DFT results

SrGeF6 in Fm-3m
functional: HISS
theoretical Eg (direct): 9.900 eV

Ga3In3Se4Te2 in Cm, atomically thin sheet, 2L
functional: HSE06@PBE
theoretical Eg (direct): 1.710 eV

(100)-oriented ordered Hg0.5Zn0.5Te surface in Pmn21, film thickness 4.4 Å
functional: DFT-r2SCAN
theoretical Eg (direct): 1.956 eV

(100)-oriented ZnBa2AsSb surface in P21/m, film thickness 14.9 Å
functional: DFT-HSE06
theoretical Eg (direct): 1.024 eV

(110)-oriented TiGeO4 surface in C2/m, film thickness 10.5 Å
functional: DFT-r2SCAN
theoretical Eg (direct): 3.100 eV

hexagonal Be3N2
functional: N12-SX
theoretical Eg (direct): 6.149 eV
lab value: Be3N2 (Ia-3): band gap = 3.8 eV (film, ellipsometry)

Hf2ZrSe4Te2 in Cm
functional: TASK
theoretical Eg (direct): 0.718 eV

(010)-oriented ordered K0.4Li0.6Br surface in C2/m, film thickness 4.2 Å
functional: HISS
theoretical Eg (direct): 6.149 eV